At the DFT (r2SCAN) level, AlRu$_{4}$Ta$_{3}$ [P4/mmm] shows an electronic density of states N(E$_{F}$) with SO coupling of 0.38 per eV per atom and a cohesive energy with SOC of 6.87 eV atom⁻¹. According to r2SCAN+rVV10, In3SnBr5 [P212121] has a Br 4p PDOS per atom integrated over occupied states of 5.3 and an occupied Br 4p band center relative to the valence band maximum of -2.74 eV. At the DFT (r2SCAN) level, Al$_{2}$Cu$_{4}$La [I4/mmm] shows a V/N of 15.7 A^3/atom. At the DFT (r2SCAN) level, AuGeTb [P6$_{3}$mc] shows a Tb 5d PDOS per atom integrated over occupied states of 2.2, a mean energy of the filled terbium 5d states measured from the Fermi level of -3.64 eV, an Au 5d PDOS per atom integrated over occupied states of 9.5, a mean energy of the filled gold 5d states measured from the Fermi level of -5.96 eV, a Ge 4s PDOS per atom integrated over occupied states of 1.4 and a mean energy of the filled germanium 4s states measured from the Fermi level of -9.58 eV. At the r2SCAN + SOC level, C$_{12}$H$_{16}$N$_{2}$O$_{5}$S [P$\bar{1}$] shows a SOC-induced valence-band spin splitting of 0.00 meV, a valence-band spin-splitting strength α$_{v}$ of 0.00 eV Å, a spin splitting of the conduction band of 0.00 meV and a conduction band spin splitting parameter α$_{c}$ of 0.00 eV Å. At the DFT (r2SCAN) level, CoFe$_{2}$NZn [P4/mmm] shows an incompressibility of 196 GPa. At the r2SCAN+rVV10 level, O$_{2}$Pt [Cmce] shows a conduction-band effective mass of 1.00 m_e. According to DFT (r2SCAN), Rb$_{2}$Mg(H$_{2}$P$_{2}$O$_{7}$)$_{2}$·2H$_{2}$O [P$\bar{1}$] has an O 2p PDOS per atom integrated over occupied states of 5.1 and an occupied O 2p band center relative to the valence band maximum of -2.74 eV. According to r2SCAN+rVV10, NpS$_{6}$Sm$_{2}$Tl$_{2}$ [C2/m] has an absolute local spin moment on Np with SOC included and 4f moments omitted of 2.80 Bohr magnetons. At the r2SCAN+rVV10 level, Rb3MgGe2Br9 [P-3m1] shows a conduction-band effective mass parallel to the ab plane of 0.28 m_e and a c-axis electron effective mass of 0.35 m_e. According to DFT (r2SCAN), AlMoZr$_{2}$ [P4/mmm] has a shear modulus of 50.9 GPa, an E-modulus of 135 GPa, a transverse contraction ratio of 0.32, a crystal density of 6.64 g/cm³, a hydrostatic bulk modulus of 127 GPa and an A^U of 0.15. At the DFT (r2SCAN) level, C$_{3}$OSc$_{8}$Se$_{4}$ [R$\bar{3}$m] shows an EFG tensor eigenvalue V$_{zz}$ for C of -0.17 ×10²¹ V/m², a η of the EFG at C of 0.41, an EFG tensor eigenvalue V$_{zz}$ for O of -0.76 ×10²¹ V/m², a η of the EFG at O of 0.00, a magnitude of C$_{Q}$(O) of 0.472 MHz and a maximum oxygen nuclear quadrupole resonance (NQR) frequency of 0.142 MHz. At the DFT (r2SCAN) level, Mg$_{5}$Sc$_{7}$ [Cm] shows a density of states at the Fermi level of 0.75 per eV per atom. According to DFT (r2SCAN), Co$_{2}$Fe$_{6}$N [I4/mmm] has an average Fe Bader charge of 0.31 e, an average Co Bader charge of -0.20 e and an average N Bader charge of -1.49 e. At the r2SCAN+U level, CaGaMnO$_{5}$Sr [C2] shows a conduction-band effective mass of 0.62 m_e. According to r2SCAN+rVV10, AsCs$_{2}$Mg$_{2}$Sb [P4mm] has an energy offset between the first and second valence bands of 0.00 eV. At the DFT (r2SCAN) level, CsCrPuO6 [#74] shows a Cr-projected spin moment magnitude from a calculation with spin-orbit coupling of 1.59 Bohr magnetons, a Pu-projected spin moment magnitude from a calculation with spin-orbit coupling of 1.27 Bohr magnetons and a total spin mag. moment incl. SO coupling of 2.95 μB per formula unit. According to DFT (r2SCAN), Cu3Ag [P4/mmm] has an average interband ε₂ between 800 and 2500 nm of 5.9. At the r2SCAN+rVV10 level, HgI$_{6}$In$_{2}$K$_{2}$ [P$\bar{1}$] shows a calculated minimum vertical gap between the valence and conduction bands of 1.85 eV and a calculated E$_{g}$ (with SOC) of 1.84 eV. According to r2SCAN+rVV10, Br$_{3}$Sc [C2/m] has a conduction-band effective mass of 1.90 m_e. At the DFT (r2SCAN) level, GeHf$_{2}$NiSi [C2/m] shows an incompressibility of 168 GPa. According to DFT (r2SCAN), AlMo$_{5}$ [C2/m] has a Mo-4d N(E$_{F}$) per eV per Mo atom of 0.52 and an Al-3p N(E$_{F}$) per eV per Al atom of 0.20. According to DFT (r2SCAN), AgHoS$_{2}$ [P4$_{1}$2$_{1}$2] has a conduction-band effective mass of 0.61 m_e. At the r2SCAN+rVV10 level, F$_{6}$Hg$_{2}$Na [C2/m] shows an electronic density of states N(E$_{F}$) with SO coupling of 0.35 per eV per atom. At the r2SCAN+rVV10 level, BaH$_{2}$O$_{4}$Sn$_{2}$ [P2$_{1}$/m] shows a conduction-band effective mass 3° off the bc-plane normal of 0.56 m_e, an effective electron mass in the b direction of 0.97 m_e and an effective mass m$_{n}$* for electrons 3° away from the c axis of 1.1 m_e. At the DFT (r2SCAN) level, Cs3MgH5 [I4/mcm] shows a V/N of 24.6 A^3/atom. Experiment gives it a volume of 24.90 Å³/atom (diffraction). At the DFT (r2SCAN) level, Al$_{6}$PdSi$_{4}$Y$_{2}$ [R$\bar{3}$m] shows an EFG tensor eigenvalue V$_{zz}$ for Y of 0.25 ×10²¹ V/m² and a η of the EFG at Y of 0.00. According to r2SCAN+rVV10, C5H5AgO4 [P21] has a V/N of 9.8 A^3/atom. At the DFT (r2SCAN) level, Dy5Ge3C [#193] shows a L* of 72, an a* value of -6, a b* (CIELAB color) of 1 and a C*$_{ab}$ of 6. According to hybrid DFT (HSE06), Cl$_{11}$La$_{6}$Ni [C2/m] has a calculated minimum vertical gap between the valence and conduction bands of 0.47 eV. At the DFT (r2SCAN) level, C$_{3}$Ta$_{2}$V$_{2}$ [C2/m] shows a plasma frequency of 4.19 eV, a √⟨v_F²⟩ of 3.90 ×10⁵ m/s, a resistivity–mean free path product (ρλ) of 11.8 ×10⁻¹⁶ Ω m², a minimum plasma frequency of 3.67 eV, a largest principal plasma frequency of 4.44 eV and a ρλ along the most favorable axis of 10.6 ×10⁻¹⁶ Ω m². According to DFT (r2SCAN), Ta3NbZn8 [P3m1] has a real part of the relative permittivity at 633 nm of -4.5 and an ε″(633 nm) of 20.